compound  symmetry  case  theory  result  experimental value
zinc-blende aluminum nitride  -  -  PET-OMAD-S (machine-learned potential)  volume 10.5 Å³/atom  AlN (P63mc): volume = 10.43 Å³/atom (diffraction)
beta′-CuZn  -  -  DFT (PBEsol)  C44 98.91 GPa; polarization-averaged intraband plasma energy 9.752 eV; orientation-averaged ρλ product 7.030 10⁻¹⁶ Ω m²; Poisson's ratio ν_H in the Hill approximation 0.374  C44 = 82 GPa (B2, single crystal, 298 K), Poisson's ratio = 0.356 (298 K, adiabatic, Hill average of single-crystal elastic constants, ultrasonic)
hexagonal Na3Sb  P63/mmc  -  r2SCAN meta-GGA  calculated bandgap 1.01 eV  band gap = 1.1 eV (hexagonal, Na3As type, n-type)
InAl2PAs2  I-4m2  -0.75% biaxial strain in the (001) plane  DFT-LDA  directionally averaged hole effective mass (harmonic mean) 0.205 m_e; E_strain 0.875 meV atom⁻¹; mean in-plane stress σ_∥ (positive = tensile) -0.817 GPa  -